First-principles data

BN in F-43m, #216, at 3 GPa by PBE0@PBE → calculated band gap 6.50 eV [lab value: BN (zincblende, F-43m) at ambient pressure: band gap 6.4 eV (300 K, indirect)]
InB3N3P in Pmm2, #25 by vdW-DF-cx → calculated band gap 0.28 eV
Ti5Ga4 in P63/mcm, +3% uniaxial strain along [0001] by r2SCAN → calculated band gap 0.00 eV
ScGa2AlO6 in R3, #146, -3% biaxial strain in the (0001) plane by GW (G0W0 from PBE) → calculated band gap 6.66 eV
SrCaPbTiO6 in I-4, -2.25% biaxial strain in the (001) plane, other dimensions held by r2SCAN → calculated band gap 2.45 eV
ordered Sn0.25Ge0.75S in C2/m, #12, on the lattice of SnGe3Se4 by PBEsol → calculated band gap 0.00 eV [lab value: Sn0.25Ge0.75S (Pnma): band gap 1.4 eV (nanostructure, diffuse reflectance)]
LaBiGa2O6 in P-3m1, #164, on the lattice of LaBiAl2O6 by vdW-DF2 → calculated band gap 2.21 eV
ZrO2 in Pca21, +1% biaxial strain in the (001) plane by r2SCAN → calculated band gap 4.37 eV [lab value: ZrO2 (phase not stated): band gap 5.8 eV (gate oxide)]
ordered Si0.5Ge0.5O2 in Cmmm, #65 by HSE06 → calculated band gap 4.70 eV
ordered Pb3P0.5As1.5 in R-3m, #166 by rev-vdW-DF2 → calculated band gap 0.00 eV
Sr3Ti2SnO9 in P4/mmm, -0.8% uniaxial strain along [001] by PBE → calculated band gap 1.88 eV
SrMg2 Laves phase, on the lattice of BaMg2 by PBE → calculated band gap 0.00 eV
hexagonal HfB2, -0.8% uniaxial strain along [0001] by optB88-vdW → calculated band gap 0.00 eV [lab value: unstrained HfB2 (P6/mmm): band gap 0 eV (a metal, no gap)]
NiAl7 in Cmmm, #65, -3% uniaxial strain along [100] by r2SCAN → calculated band gap 0.00 eV
CsYMoWO8 in P3m1, #156 by r2SCAN → calculated band gap 4.55 eV
ordered AlP0.5As0.5 in R3m, #160 by GW (G0W0 from PBE) → calculated band gap 2.05 eV
matlockite-type BaFCl in P4/nmm, #129 by HSE06@PBE → calculated band gap 6.87 eV
NaAsNI in R3m, #160 by PBEsol → calculated band gap 0.41 eV
MnNbS4 in P-6m2 by r2SCAN (remark: not the ground state) → calculated band gap 0.00 eV
TiSe2O6 in P2_1/c, #14, +1.6% biaxial strain in the (001) plane by PBE0 → calculated band gap 4.67 eV
alpha-Sr2VO4, -0.75% biaxial strain in the (110) plane by vdW-DF-cx → calculated band gap 0.00 eV [lab value: Sr2VO4 (I4/mmm): band gap 0.2 eV (film, optical conductivity)]
ordered CoGe0.5Si0.5 in P2_1, #4, +3.6% shear strain between [010] and [100] by PW91 → calculated band gap 0.00 eV
ordered Al0.75Ga0.25As in P-43m, #215, -2.25% biaxial strain in the (111) plane by PBE → calculated band gap 1.09 eV [lab value: unstrained Al0.75Ga0.25As (alloy, F-43m): band gap 2.0 eV (300 K, indirect, Schottky barrier photoresponse)]
NbMoTe4 in Pmma, at 2 GPa by LDA → calculated band gap 0.00 eV